First-principles data

| Crystal | Symmetry | Case | experiment | Theory | Remark | Highest zone-center phonon frequency [cm-1] |
|---|---|---|---|---|---|---|
| tetragonal Ba2Zn3As2O2 | I4/mmm, #139 | fixed Sr2Zn3As2O2 cell | - | PBEsol | without LO-TO splitting | 464 |
| tetragonal Ru2Co3Ni3 | P-4m2, #115 | - | - | SevenNet-l3i5 (machine-learned potential) | without LO-TO splitting | 294 |
| tetragonal BaAu2Se2 | I4/mmm, #139 | - | - | LDA | without LO-TO splitting | 164 |
| rhombohedral MgZnSi2O6 | R3, #146 | - | - | PBEsol | without LO-TO splitting | 770 |
| AgP2 | P21/c | - | - | PBE | without LO-TO splitting | 454 |
| tetragonal In3GaP4 | P-4m2, #115 | biaxial ε∥ = +1.6%, (001) plane | - | MACE-MPA-0+D3(BJ) (machine-learned potential) | without LO-TO splitting | 337 |
| NbTi3Si2Ge2 | Pmmm | - | - | PET-OMat-S (machine-learned potential) | without LO-TO splitting | 357 |
| wurtzite CdSe | - | - | - | PET-OMAD-S (machine-learned potential) | without LO-TO splitting | 184 |
| wurtzite GaAs | P63mc | - | GaAs (P63mc): highest zone-centre phonon 267 cm⁻¹ (nanostructure, Raman scattering at room temperature) | LDA | without LO-TO splitting | 274 |
| tetragonal HfVN2 | P4/mmm, #123 | - | - | SevenNet-0 (machine-learned potential) | without LO-TO splitting | 412 |
| cubic ScN | - | - | ScN (Fm-3m): highest zone-centre phonon 340.7 cm⁻¹ (film, spectroscopic ellipsometry) | CHGNet 0.3.0 (machine-learned potential) | without LO-TO splitting | 211 |
| monoclinic IrCo2NiSi8 | C2/m, #12 | - | - | MACE-MPA-0 (machine-learned potential) | without LO-TO splitting | 371 |
| CsAuAgCl3 | Ama2 | - | - | PBE | without LO-TO splitting | 312 |
| AlB2-type TaB2 | P6/mmm, #191 | biaxial ε∥ = +0.75%, (0001) plane | - | PBEsol | without LO-TO splitting | 786 |
| rhombohedral Cs4GaVCl12 | R-3m, #166 | - | - | SevenNet-0 (machine-learned potential) | without LO-TO splitting | 336 |
| MoFe2Al | Fm-3m | - | - | EAM (force field) | without LO-TO splitting | 277 |
| rutile TiO2 | P4_2/mnm, #136 | - | highest zone-centre phonon 826 cm⁻¹ (rutile, B2g, highest Raman-active mode) | PW91 | without LO-TO splitting | 774 |
| rhombohedral MgTeO | R3, #146 | - | - | MACE-MPA-0 (machine-learned potential) | without LO-TO splitting | 420 |
| cubic double perovskite La2MnCoO6 | Fm-3m | - | La2MnCoO6 (P21/c): highest zone-centre phonon 642 cm⁻¹ (polycrystal, 295 K, Raman) | PET-OMat-S (machine-learned potential) | without LO-TO splitting | 787 |
| tetragonal Cd2SSe | P-4m2, #115 | - | - | PBEsol | without LO-TO splitting | 251 |
| cubic perovskite YAlO3 | - | - | - | PBE | without LO-TO splitting | 759 |
| wurtzite ZnTe | - | at 4 gigapascals | ZnTe (zinc blende, F-43m) at ambient pressure: highest zone-centre phonon 177 cm⁻¹ (single crystal, 300 K, off-resonance Raman) | PBEsol | without LO-TO splitting | 208 |
| InGa3Se4 | P3m1 | -1% biaxial strain in the (0001) plane | - | PBE+D3(BJ) | without LO-TO splitting | 301 |
| trigonal Zn3S2Te | P3m1, #156 | - | - | LDA | without LO-TO splitting | 339 |